Computed values

Task: estimate the DFT (PBEsol) result for AlGaRh8Sc4Zn2 (I4/mmm).
Answer: cell volume per atom 14.6 Å^3/atom

Q: What does PBEsol+DMFT give for AuCo2Sn (P4/mmm) ((100)-plane biaxial strain: +1%)?
A: The largest paramagnetic-state d-shell local moment at long times is 0.626 Bohr magnetons, the maximum instantaneous local moment of a d shell is 1.500 Bohr magnetons and the quasiparticle mass enhancement 1/Z is 2.082.

Task: estimate the SevenNet-0 (machine-learned potential) result for rubidium hexafluoroiridate(V) (R-3m).
Answer: formation energy -1.92 eV/atom

Task: estimate the SCAN0 result for BaBiHgNa (F-43m) ((111)-plane biaxial strain: +0.5%).
Answer: calculated energy band gap 1.74 eV

Q: What does HSE06 hybrid DFT give for CMgNi2Ru (P4/mmm)?
A: The near-Fermi-level density of states (DOS, window half-width ≈ 0.2 eV) is 0.103 states/eV per atom, the Voigt–Reuss–Hill shear modulus is 109.5 GPa, the isotropic Young's modulus in the Voigt–Reuss–Hill (VRH) scheme is 279.6 GPa, the C11 is 343.1 GPa, the C12 is 108.5 GPa and the C13 is 117.5 GPa.

Q: What does SG4 give for BeMg3S2Te2 (R3m)?
A: The compression modulus is 51 GPa.

Q: What does MN15 give for thortveitite-type manganese(II) pyrovanadate ((001)-plane biaxial strain: -0.8%)?
A: The calculated energy band gap is 4.48 eV.
Measurements on unstrained Mn2V2O7 (beta, monoclinic thortveitite-like, C2/m) find a band gap of 1.75 eV (powder, UV-vis diffuse reflectance).

Q: What does HSE06+BSE give for rhombohedral boron nitride (pressure: 6 GPa)?
A: The lowest direct exciton binding energy is 0.720 eV, the lowest bright exciton energy is 5.362 eV and the BSE refractive index at 589 nm is 2.269.
Measurements on BN (cubic, F-43m) at ambient pressure find a refractive index of 2.12. Measurements on BN (hexagonal, P63/mmc) at ambient pressure find an exciton binding energy of 150 meV (approximate).